Calculated properties

Compound & Space group & System & experimental value & Functional & Volume [Å³/atom] \\
\hline
Li$_4$PCl & R$\bar{3}$m, No. 166 & biaxial ε$_∥$ = -3%, (0001) plane & - & vdW-DF-cx & 17.7 \\
Ti2S3Se & P3m1 & -1.6% biaxial strain in the (0001) plane & - & PBE+D3(BJ) & 18.7 \\
Cd$_4$SSe$_2$Te & P3m1, No. 156 & biaxial ε$_∥$ = -1%, (0001) plane & - & PET-OMAD-S (machine-learned potential) & 28.4 \\
CuCl2 & P4/mmm & - & CuCl2 (C2/m): volume 21.92 Å³/atom (diffraction) & r²SCAN+D3(BJ) & 24.8 \\
Zn$_2$Hg$_2$S$_3$Se & Pmm2, No. 25 & +1.6% axial strain in the [100] direction & - & SevenNet-l3i5+D3(BJ) (machine-learned potential) & 23.4 \\
TaVO5 & C2/m & - & TaVO5 (Pnma): volume 16.19 Å³/atom (diffraction) & PET-MAD-S 1.6 (machine-learned potential) & 16.9 \\
Sn$_3$GeO$_8$ & Cmmm, No. 65 & -1% axial strain in the [010] direction & - & DFT-PBEsol & 11.4 \\
Cu2SnS3 & Cc & - & volume 20.06 Å³/atom (293 K, diffraction) & DFT-PBE & 20.6 \\
TaMo$_4$ & Fmmm, No. 69 & - & - & PET-MAD-S 1.6 (machine-learned potential) & 16.2 \\
KNa$_2$CrO$_3$ & P4$_2$/mnm, No. 136 & - & - & PBE+U & 16.4 \\
Ru$_2$CoNiSi$_8$ & R$\bar{3}$m, No. 166 & - & - & SevenNet-0 (machine-learned potential) & 14.2 \\
K$_2$MgF$_2$Cl$_2$ & I4/mmm, No. 139 & - & - & vdW-DF2 & 24.8 \\
Ge$_2$BiGaTe$_5$ & P3m1, No. 156 & - & - & rVV10 & 30.5 \\
Ba$_2$ZrPbO$_6$ & I4/m, No. 87 & - & - & DFT-r2SCAN & 15.3 \\
CaZn$_2$Sb$_2$ & P$\bar{3}$m1, No. 164 & at p = 2 GPa & CaZn2Sb2 (P-3m1) at ambient pressure: volume 25.50 Å³/atom (diffraction) & PET-OMAD-S (machine-learned potential) & 23.8 \\
Mo$_2$SSe$_3$ & P$\bar{3}$m1, No. 164 & ordered, space group P$\bar{3}$m1, 20% unlike pairs & - & r²SCAN+rVV10 & 20.0 \\
BaHfV$_2$O$_7$ & Imma, No. 74 & - & - & DFT-PBEsol & 11.9 \\
Zr$_7$NiSi$_8$ & Pm, No. 6 & - & - & DFT-r2SCAN & 17.3 \\
Ga$_2$SeS & P$\bar{6}$m2, No. 187 & at p = 3 GPa & - & DFT (LDA) & 20.5 \\
BiSbS3 & Cm & - & - & PBE+D3(BJ) & 24.2 \\
Al$_2$Ga$_4$P$_3$As$_3$ & P1, No. 1 & -3% axial strain in the [010] direction & - & r²SCAN+D3(BJ)-ATM & 21.0 \\
Sc2AsPO8 & I-4m2 & +1.5% biaxial strain in the (001) plane & - & DFT-PBEsol & 11.3 \\
fcc aluminum & - & - & volume 16.60 Å³/atom (diffraction) & EAM (force field) & 16.6 \\
MnP-type nickel monosilicide & - & -1.2% axial strain in the [001] direction & unstrained NiSi (Pnma): volume 12.10 Å³/atom (diffraction) & CHGNet 0.3.0 (machine-learned potential) & 12.1 \\
δ′-dititanium nitride & - & - & volume 12.58 Å³/atom (diffraction) & PET-OMat-S (machine-learned potential) & 12.8 \\
MgFeO2 & R-3m & - & - & DFT-PBEsol & 9.5 \\
GaAlN$_2$ & P3m1, No. 156 & ordered, space group P3m1, 50% unlike pairs & - & DFT-PBEsol & 10.9 \\
In$_2$GaSb$_3$ & P3m1, No. 156 & - & - & DFT-PBE & 34.4 \\
fcc Ca & Fm-3m & - & volume 43.93 Å³/atom (298 K, diffraction) & DFT-PBE & 42.3 \\
TaP$_2$VO$_{10}$ & Amm2, No. 38 & - & - & DFT-PBEsol & 13.0 \\
GaAl$_2$N$_3$ & P3m1, No. 156 & +2% axial strain in the [0001] direction & - & DFT-PBE & 11.4 \\
SiGe & P$\bar{3}$m1, No. 164 & - & - & PW91 & 22.4 \\